At the r2SCAN+rVV10 level, PbNiBr6 (P42/m) shows a volume of 28.5 Å³ per atom.

In the lab, CsZn4P3 (P4/mmm) shows a volume of 21.56 Å³/atom (200 K, diffraction). According to r2SCAN+rVV10, CsZn4P3 (R-3m) has a volume of 21.0 Å³ per atom.